- Hf1 O4 Sn1 (P4/mmm): r²SCAN (remark: without LO-TO splitting) top optical phonon 682 cm-1
- cubic calcium ruthenium trioxide, at the lattice parameters of SrRuO₃: DFT-LDA (remark: doubtful) net moment 0.25 μB/atom
- CrN (I4/mmm), -1% biaxial strain in the (001) plane: DFT-LDA largest spin moment on one atom 1.962 μB; vs experiment: unstrained CrN (NaCl type): ordered moment = 2.4 μB (for Cr, low temperature, neutron diffraction)
- fluorite-type Al2Cu (Fm-3m), -1.5% biaxial strain in the (001) plane: GGA-PBE lowest optical phonon at the zone centre (negative if imaginary) 258.5 cm⁻¹
- Nb1 Si4 Ti1 (C2/m), (001)-plane biaxial strain: -0.75%: GGA-PBEsol volume 14.3 Å³/atom
- FeB-type TiSi (Pnma), at 2 GPa: LDA (VWN) density of states within about 0.2 eV of the Fermi level 0.313 states/eV per atom
- 2H-gallium phosphide, ε_[112̄0] = +2.4%, uniaxial: r²SCAN energy relative to the unstrained cell 5.273 meV/atom, uniaxial stress, positive in tension 3.426 GPa
- Al1 In1 Te2 (R3̄m), +2.4% uniaxial deformation along [112̄0], cell otherwise fixed: GGA-PBEsol density of states within about 0.2 eV of the Fermi level 0.237 states/eV per atom, mean Fermi velocity 6.793 10⁵ m/s, energy relative to the unstrained cell 3.700 meV/atom, uniaxial stress, positive in tension 1.712 GPa
- Co (Fm-3m): GGA-PBEsol elastic constant C12 191.4 GPa, elastic constant C44 163.1 GPa, largest spin moment on one atom 1.696 μB, Poisson's ratio (Hill average) 0.291, longitudinal speed of sound in a polycrystal 6.482 km/s, transverse speed of sound in a polycrystal 3.520 km/s; vs experiment: C12 = 160 GPa (298 K), C44 = 92 GPa (298 K), Poisson's ratio = 0.337 (β (fcc), 298 K); Co (P63/mmc): longitudinal speed of sound = 5.73 km/s (298 K), transverse speed of sound = 3000 m/s; Co (cubic close-packed (fcc), nanocrystalline, Fm-3m): ordered moment = 1.8 μB (film, 21.6 nm, for Co, 300 K, SQUID magnetometry)
- Ga2 S1 Se3 Tl2, 2D sheet: r²SCAN (remark: doubtful) electron affinity 5.34 eV
- MgSc2S4 (Fd-3m), started as I-42d: MS2 (remark: doubtful: it includes the strain energy of another functional's geometry) energy relative to the I41/amd structure 0.270 meV/atom
- Ru5NiGe3Si3 (Imm2), +0.8% uniaxial strain along [010]: rSCAN calculated band gap 0.00 eV
- O6 Ru1 Sn1 Sr2 (P4/mmm): HSE calculated band gap 0.00 eV
- TaCo2 (Fd-3m), on the lattice of HfCo2: GGA-PBE (remark: doubtful: the average over energy may be far from the value at the Fermi level itself, and can even change the other way) density of states within about 0.2 eV of the Fermi level 1.514 states/eV per atom, spin polarisation near the Fermi level -30.12 %
- Al1 As2 In2 P1 (I4̄m2): GGA-PBE density 4.590 g/cm³, mean distance to the nearest neighbour 2.542 Å, lattice constant a 4.209 Å, lattice constant c 17.87 Å, mean distance from the Al site to its 4 nearest neighbours 2.504 Å
- L12 Pt₃Fe (Pm3̄m): SevenNet-0 (machine-learned potential) (remark: not the ground state) volume 14.6 Å³/atom; vs experiment: volume = 14.42 Å³/atom (diffraction)